formula & symmetry & method & remark & volume [Å³/atom] & measured \\
\hline
InBiO$_4$ & Cmcm, No. 63 & MS-PBEl & - & 15.9 & - \\
Ba$_4$Nb$_2$O$_9$ & P6$_3$/m, No. 176 & r²SCAN+D3(BJ) & - & 17.5 & - \\
PtB & I4$_1$/amd, No. 141 & PET-MAD-S 1.6 (machine-learned potential) & doubtful: it relaxed to a cell whose proportions differ from the given one's by over 8% & 10.7 & PtB (P63/mmc): volume 9.91 Å³/atom (diffraction) \\
SrTe & P6$_3$/mmc, No. 194 & DFT (r2SCAN) & - & 38.2 & - \\